Simulation summary

[PET-OMAD-S (machine-learned potential)] B₂AsN [P4̄m2, no. 115]: atomic volume = 9.5 Å³/atom
[DFT-PBEsol] Ge₃Si [P4̄m2, no. 115]: atomic volume = 22.0 Å³/atom
[DFT-PBEsol] θ-TaN [P-6m2], +1.5% uniaxial strain along [0001]: atomic volume = 10.7 Å³/atom [observed: unstrained TaN (P-6m2): volume = 10.78 Å³/atom (diffraction)]
[MACE-MPA-0+D3(BJ) (machine-learned potential)] vacancy-ordered double perovskite rubidium hexabromotellurate: atomic volume = 35.2 Å³/atom
[DFT-PBEsol] zirconium molybdenum nitride Zr₃MoN₄ [P6̄m2, no. 187]: atomic volume = 11.2 Å³/atom
[MACE-MPA-0 (machine-learned potential)] Ti-Rh-Al compound TiRhAl₂ [P4/mmm, no. 123]: atomic volume = 14.9 Å³/atom
[DFT-PBEsol] half-Heusler LiAlSi, at a pressure of 7.5 GPa: atomic volume = 15.7 Å³/atom [observed: LiAlSi (F-43m) at ambient pressure: volume = 17.38 Å³/atom (diffraction)]
[DFT-PBE] B₂NP [Pmc2₁, no. 26]: atomic volume = 8.7 Å³/atom
[PET-OMAD-S (machine-learned potential)] tin germanide SnGe [Pmma, no. 51]: atomic volume = 28.6 Å³/atom
[DFT-PBEsol] trigonal barium disilicide [P3̄m1, no. 164]: atomic volume = 24.4 Å³/atom [observed: volume = 25.20 Å³/atom (diffraction)]
[SevenNet-0 (machine-learned potential)] HfTaCN [P4/mmm, no. 123]: atomic volume = 11.5 Å³/atom
[SevenNet-0 (machine-learned potential)] tetragonal BaO2 [I4/mmm], -2.4% biaxial strain in the (001) plane: atomic volume = 16.8 Å³/atom [observed: unstrained BaO2 (I4/mmm): volume = 16.52 Å³/atom (diffraction)]